Computed values

DFT-HSE06 predicts that a tetragonal AgSn(1 0 0) slab in I4/m, tetragonal (5.3 Å thin film) (remark: doubtful) has a density of states within about 0.2 eV of the Fermi energy of 0.360 states/eV per atom.
DFT-HSE06 gives SrPSe3 in P21/c a theoretical largest spacing between adjacent energy levels near the Fermi level of 3.236 eV and a theoretical occupied-unoccupied gap of 3.236 eV.
DFT-PBEsol gives CaLaNiCu in Amm2 a min. optical phonon freq. at Γ (imag. as negative) of 86.37 cm^-1.
rMS-RPBEl gives a monoclinic RbGaP(0 1 0) slab in C2/m, monoclinic (5.9 Å thin film) an EA of 1.96 eV.
DFT-HSE06 predicts that a neutral Al-on-Ag antisite defect (site 3 of 3) in tetragonal Ag5Al in P4/mmm, tetragonal (24-site supercell) has a density of states within about 0.4 eV of the Fermi energy of 0.221 states/eV per atom.
OFR2 gives Heusler ScPd2Pb a density of states within about 0.2 eV of the Fermi energy of 0.468 states/eV per atom and a Fermi-surface average of vF of 5.608 10⁵ m/s.
DFT-PBEsol predicts that rhombohedral Cs2K2CdAsP in R3m, rhombohedral has a longitudinal wave speed cL in a polycrystal of 2.677 km/s, a polycrystalline shear wave velocity of 1.388 km/s and a Debye temperature from elastic constants of 134.4 K.
DFT-HSE06 predicts that a neutral Pd vacancy in tetragonal CaY2Pd in P4/mmm, tetragonal (32-site supercell) has a density of states within about 0.4 eV of the Fermi energy of 0.773 states/eV per atom.
DFT-HSE06 predicts that SrMg2Sn4 in P-1 has a density of states within about 0.4 eV of the Fermi energy of 0.319 states/eV per atom.
As measured, LaMnSi (P4/nmm) has a = 4.181 Å. DFT-PBEsol predicts that tetragonal LaMnSi in P4/nmm, tetragonal has an a-axis lattice constant of 3.979 Å and a c-axis length of 7.509 Å.
PET-OMat-S (machine-learned potential) gives Se substituting for S (site 1 of 2) in Zr6B2CS3 in P-1 (1 in 9) a ΔE_sub of 0.72 eV.
DFT-r2SCAN predicts that Sb incorporated on the S sublattice in ε-In2S3 (1 out of 24) has a ΔE_sub of 2.81 eV.
DFT-PBEsol gives Au incorporated on the Mg sublattice in rhombohedral MgLa2GeO6 in R-3, rhombohedral (1 out of 7) a net magnetic moment of the simulation cell (spin only) of 1 μB and a largest atomic spin magnetic moment of 0.443 μB.
OFR2 predicts that a neutral Sb-on-Ni antisite defect (next to 8 Ni and 4 Sb) in tetragonal Ni6InSb in P4/mmm, tetragonal (32-site supercell) (remark: doubtful: the average over energy may be far from the value at the Fermi level itself, and can even change the other way) has a density of states within about 0.4 eV of the Fermi energy of 0.669 states/eV per atom.
SevenNet-0 (machine-learned potential) gives hexagonal CaMg3Cu3 in P63/m, hexagonal a bulk modulus B0 of 34 GPa.
HSEsol gives a tetragonal Ta8Ni(1 1 0) slab in I4/mmm, tetragonal (13.5 Å thin film) a theoretical bandgap of 0.00 eV.